| Formula | Space group | Case | Functional | Remark | Result | observed |
|---|---|---|---|---|---|---|
| Zr3HfO8 | I-42m | - | HSE06+BSE | - | binding energy of the lowest Q = 0 exciton 0.345 eV; E_X (lowest bright state) 5.562 eV; refractive index at λ = 589 nm from the Bethe–Salpeter equation 2.266 | - |
| MoAsP | C2/m | - | SOGGA | - | ΔE_f -0.44 eV atom⁻¹ | - |
| CdMg3S2Te2 | Pm | +1.5% biaxial strain in the (001) plane | PBEsol | doubtful | low-frequency dielectric constant 8.8 | - |
| LuAlNb2O8 | Cm | - | PBEsol | without LO-TO splitting | highest optical phonon frequency at Γ 899 cm⁻¹ | - |
| SbGa3N3As | Cm | - | HSE06 | - | calculated band gap 0.79 eV | - |
| CdMg2Zn2STe4 | Cm | - | SG4 | - | volume 29.0 A^3/atom | - |
| CaCuF6 | R-3 | -1.6% biaxial strain in the (0001) plane | HSE06 | - | volume 13.7 A^3/atom | - |
| Na2Be2SbAs | P-3m1 | 2 + 2 superlattice | PBEsol | - | hole effective mass (harmonic mean over directions) 0.307 m0; polycrystalline shear modulus in the Voigt-Reuss-Hill approximation 29.15 GPa; VRH Young's modulus 70.52 GPa; Poisson's ratio from the Hill-averaged bulk and shear moduli 0.210; longitudinal acoustic velocity (polycrystalline average) 4.762 km s⁻¹; transverse elastic wave velocity in the polycrystal 2.886 km s⁻¹ | - |
| BaPd2As2 | P4/mmm | - | rev-vdW-DF2 | - | calculated band gap 0.00 eV | band gap = 0 eV (a metal, no gap) |
| MgB2SiN4 | I-42m | - | LDA | doubtful | hole effective mass (harmonic mean over directions) 1.903 m0 | - |
| NaLi2BiI6 | R3 | +3% biaxial strain in the (0001) plane, other dimensions held | r2SCAN | without LO-TO splitting | highest optical phonon frequency at Γ 179 cm⁻¹ | - |
| Mo2Rh3Ag3 | Amm2 | - | HSE06 | doubtful: it includes the strain energy of another functional's geometry | ΔE_f 0.35 eV atom⁻¹ | - |
| SrCa2Te3 | P-3m1 | - | HSE06 | - | calculated band gap 2.37 eV | - |
| Tl2Au2Se3S | Amm2 | - | r2SCAN | - | ΔE_f -0.27 eV atom⁻¹ | - |
| AlB2P3 | P3m1 | - | PET-MAD-S 1.6 (machine-learned potential) | without LO-TO splitting | highest optical phonon frequency at Γ 753 cm⁻¹ | - |
| Sr4Zr3PbO12 | P-1 | - | r2SCAN | - | electron effective mass 0.48 m0 | - |